DFT results

## ferrous pyrophosphate (Fe$_{2}$P$_{2}$O$_{7}$) in P2$_{1}$/c, no. 14
HSE06 results
remark: doubtful: it includes the strain energy of another functional's geometry
formation enthalpy: -2.13 eV per atom

## ZnB2O4 in I4/m
r2SCAN+D3(BJ) results
electron effective mass: 0.63 m0

## NiAu6 in R-3m
SCAN+rVV10 results
calculated energy gap: 0.00 eV

## sodium antimony disulfide (NaSbS$_{2}$) in C2/m, no. 12, (001) biaxial strain, ε = +1.5%
HSE06@PBE results
calculated energy gap: 0.81 eV
measured: NaSbS2 (C2/c): optical gap = 1.73 eV (at room temperature, by diffuse reflectance, on a powder)

## La2Rh in R-3m
GGA-PBEsol results
a: 4.241 Å
crystal density: 7.107 g/cc
nearest-neighbor distance averaged over all atoms: 2.846 Å

## Ir$_{2}$PtNi in P4/mmm, no. 123
HSE06 results
remark: doubtful: it includes the strain energy of another functional's geometry
formation enthalpy: 0.14 eV per atom

## PdCo2PtIn2 in P3m1
PET-OMat-S (machine-learned potential) results
volume per atom: 15.7 Å3/atom

## CrHgO$_{2}$ in R$\bar{3}$m, no. 166, ↑↓↑↓ spin order
LDA (VWN) results
calculated energy gap: 0.00 eV

## BaP$_{2}$O$_{4}$H$_{4}$ in Ccce, no. 68, uniaxial [001] strain of -1%
GW (G0W0@PBEsol) results
calculated min. direct gap: 7.733 eV

## Zr$_{2}$MgN in Cmcm, no. 63
MACE-MPA-0 (machine-learned potential) results
wavenumber of the lowest-lying optical phonon at the Brillouin zone centre (negative if imaginary): 52.54 cm-1

## Hg$_{2}$Cd$_{3}$Se$_{4}$Te in Imm2, no. 44, biaxially strained by +2% in the (100) plane, cell otherwise fixed
r²SCAN results
nearest-neighbor distance averaged over all atoms: 2.725 Å
shortest Cd nearest-neighbour distance: 2.701 Å
maximum distance from Cd to its first-shell neighbors: 2.843 Å

## MoO3 in P-421m
GGA-PBEsol results
remark: doubtful
calculated min. direct gap: 1.050 eV
measured: MoO3 (orthorhombic alpha-MoO3, Pnma): smallest direct gap = 3.2 eV (nanostructure, diffuse reflectance spectroscopy)

## CrRuFeGa in F-43m, on the lattice of CrRuFeAl
r²SCAN results
average DOS within approximately ±0.2 eV of the Fermi level: 0.753 states/eV per atom
mean carrier speed at the Fermi energy: 2.124 10⁵ m/s
spin polarization near the Fermi level: -34.48 %
maximum spin magnetic moment on a single atom: 2.354 Bohr magnetons

## tetragonal indium monotelluride, +2.4% strain along the [001] axis, no transverse cell relaxation
SCAN results
strong optical absorption onset E$_{onset}$ at 10 μm⁻¹: 1.827 eV
R at 589 nm: 43.04 %
refractive index at a wavelength of 589 nm: 4.643
extinction coefficient k at 589 nm: 0.874
refractive index at a wavelength of 193 nm: 0.986
extinction coefficient k at 193 nm: 2.144

## BaSn in Cmcm, no. 63
mBEEF results
remark: doubtful
average DOS within approximately ±0.2 eV of the Fermi level: 0.291 states/eV per atom

## C$_{6}$H$_{12}$ in P2$_{1}$/c, no. 14, pressure: 3 GPa
HSE06+D3 results
a: 4.974 Å
unit-cell parameter b: 10.46 Å
cell length c: 9.612 Å
crystal density: 1.224 g/cc
nearest-neighbor distance averaged over all atoms: 1.090 Å
shortest C nearest-neighbour distance: 1.086 Å
measured: C6H12 (P21/c): a = 5.393 Å (single crystal, 110 K, single-crystal X-ray diffraction, on the paper's own axes)

## Pd$_{2}$BiTe in P$\bar{6}$m2, no. 187, uniaxial [1$\bar{1}$00] strain of +1.2%
HISS results
volume per atom: 21.8 Å3/atom

## SrNiCuAu in Pm
r²SCAN results
shortest Au nearest-neighbour distance: 2.494 Å
maximum distance from Au to its first-shell neighbors: 3.305 Å

## Zr$_{2}$RuCo in R$\bar{3}$m, no. 166
r²SCAN results
remark: not the ground state
crystal density: 8.355 g/cc
nearest-neighbor distance averaged over all atoms: 2.799 Å
a: 4.587 Å
cell length c: 11.20 Å
average distance from the Ru site to its 8 nearest neighbors: 2.806 Å

## PdAgSn$_{6}$ in R$\bar{3}$, no. 148
MACE-MPA-0 (machine-learned potential) results
remark: without LO-TO splitting
highest optical phonon frequency at Γ: 161 cm-1

## CH$_{3}$N$_{3}$O$_{2}$S in P$\bar{1}$, no. 2, uniaxial [001] strain of +3%
r2SCAN+rVV10 results
directionally averaged hole effective mass (harmonic mean): 5.329 m0
strain energy E$_{s}$: 0.193 meV per atom
longitudinal stress in uniaxial tension (+) or compression (−): 0.238 GPa

## Zr4AsSe5 in C2/m
GGA-PBEsol results
wavenumber of the lowest-lying optical phonon at the Brillouin zone centre (negative if imaginary): 63.74 cm-1

## PdIn in P6/mmm, no. 191
WC results
remark: doubtful: it includes the strain energy of another functional's geometry
energy per atom referenced to the CsCl-type structure: 22.03 meV per atom

## Sr$_{2}$SnPtO$_{6}$ in Fm$\bar{3}$m, no. 225
optB88-vdW results
volume per atom: 13.5 Å3/atom

## Ti2FeCu9 in P4/mmm
PET-OMat-S (machine-learned potential) results
elastic stiffness coefficient c$_{44}$: 60.33 GPa
ν (Hill average): 0.390
isotropic aggregate V$_{P}$: 4.815 km s⁻¹
transverse elastic wave velocity in the polycrystal: 2.048 km s⁻¹
Debye temperature (elastic): 294.5 K

## gamma-TaNO
r²SCAN results
volume per atom: 13.5 Å3/atom
measured: volume = 13.51 Å³/atom (diffraction)

## Hf$_{4}$AlC$_{3}$ in P6$_{3}$/mmc, no. 194, lattice fixed to that of Hf$_{4}$InC$_{3}$
GGA-PBEsol results
average DOS within approximately ±0.4 eV of the Fermi level: 0.229 states/eV per atom

## Cd3Sn3S4Se2 in C2/m
HSE06 results
formation enthalpy: -0.46 eV per atom

## cesium hexabromotantalate(V) (CsTaBr$_{6}$) in R$\bar{3}$, no. 148
PET-MAD-S 1.6 (machine-learned potential) results
volume per atom: 37.7 Å3/atom

## MgZrO3 in R-3
HSE06+BSE results
E$_{B}$ of the lowest-lying direct exciton: 1.139 eV
E$_{X}$ (lowest bright state): 5.218 eV
index of refraction at 589 nm (excitons included): 2.020

## LiMgSeH in R$\bar{3}$m, no. 166
PET-OMat-S (machine-learned potential) results
VRH shear modulus G: 10.13 GPa
modulus of elasticity (Hill average): 27.11 GPa
elastic stiffness coefficient c$_{11}$: 49.28 GPa
elastic stiffness coefficient c$_{12}$: 31.51 GPa
elastic stiffness coefficient c$_{13}$: 15.85 GPa
elastic stiffness coefficient c$_{33}$: 35.69 GPa

## Ge$_{2}$H$_{7}$N$_{3}$O$_{2}$ in P$\bar{1}$, no. 2
rVV10 results
remark: without LO-TO splitting
highest optical phonon frequency at Γ: 3189 cm-1